Simulation summary

compound & space group & system & theory & remark & result & expt. \\
\hline
cubic HfSrO$_3$ & - & - & PBEsol & - & energy per atom referenced to the P4mm structure 0.21 meV/atom & - \\
PbSnCe$_2$O$_6$ & R3 & biaxial ε$_∥$ = +2%, (0001) plane & PET-OMat-S (machine-learned potential) & doubtful & strain energy E$_s$ 6.499 meV/atom; average of the two in-plane principal stresses (tension taken as positive) 2.939 GPa & - \\
Heusler SnNiCu$_2$ & - & - & LAK & doubtful: it includes the strain energy of another functional's geometry & enthalpy of formation 0.15 eV per atom & SnNiCu2 (alloy, Fm-3m): formation enthalpy = -56.39 kJ/mol (298 K, tin solution drop calorimetry) \\
CdSn3O4 & - & sheet & PBE & doubtful & ionization potential 5.06 eV & - \\
2H-MoTe$_2$ & - & -2% [11$\bar{2}$0] uniaxial strain & r2SCAN+rVV10 & without LO-TO splitting & ω$_{max}$(Γ) 293 cm⁻¹ & unstrained MoTe2 (P63/mmc): highest zone-centre phonon = 290 cm⁻¹ (micro-Raman) \\
gamma-Si$_3$N$_4$ & - & - & PBE+D3(BJ) & - & enthalpy of formation -1.13 eV per atom & formation enthalpy = -776 kJ/mol (powder, oxide melt drop solution calorimetry) \\
Ni2NCl & P42 & - & SevenNet-l3i5 (machine-learned potential) & without LO-TO splitting & ω$_{max}$(Γ) 841 cm⁻¹ & - \\
W$_2$MgCdO$_8$ & P2 & - & LDA & doubtful & directionally averaged hole effective mass (harmonic mean) 1.991 m_0 & - \\
MnCdTe$_2$ & Cm & biaxial ε$_∥$ = -1.5%, (001) plane & PBE & doubtful & m$_e$* 0.18 m_0 & - \\
wurtzite InSb & P63mc & +3.6% biaxial strain in the (11-20) plane, other dimensions held & PBE & - & lowest zone-center optical phonon frequency (negative if imaginary) 34.24 cm⁻¹ & - \\
MgGeTi2O6 & R3 & +1.5% isotropic strain within the (11-20) plane & PBEsol & - & unit-cell parameter c 14.43 angstrom; D$_{calc}$ 4.339 g/cm^3; mean nearest-neighbor separation 1.922 angstrom; minimum distance from O to its nearest neighbors 1.855 angstrom; longest center-to-vertex distance in the O coordination polyhedron 2.446 angstrom; strain along the (11$\bar{2}$0) plane normal -1.357 % & - \\
WC-type NbN & P$\bar{6}$m2 & +3% strain along [1$\bar{1}$00], no Poisson relaxation & PBE & - & N(E) within ~0.2 eV of E$_F$ 0.115 states/eV per atom; strain energy E$_s$ 16.67 meV/atom; uniaxial stress (+ tensile, − compressive) 15.86 GPa & - \\